Simulation summary

r²SCAN+U predicts that ZnFeSiO4 (Imma) has a volume of 10 Å³/atom.

r²SCAN+rVV10 gives RbLu2TaO6 (P2_1/m) a volume of 13 Å³/atom.

Experiment gives MoB (I41/amd) a volume of 10.23 Å³/atom (diffraction). r2SCAN meta-GGA gives tetragonal molybdenum monoboride a volume of 10 Å³/atom.

r2SCAN meta-GGA gives Pr3Nb2N6 (I4/mmm) a volume of 15 Å³/atom.

HSEsol gives K3P (potassium phosphide) (P6_3/mmc) a volume of 34 Å³/atom.

r²SCAN+rVV10 gives KSbSe2S (P2_1) a volume of 32 Å³/atom.

As measured, MgWO4 (P2/c) has a volume of 10.98 Å³/atom (diffraction). r2SCAN meta-GGA gives MgWO4 (magnesium tungstate) (Imma) a volume of 13 Å³/atom.

optB86b-vdW predicts that KLa5Bi4Te2 (P-3m1) has a volume of 37 Å³/atom.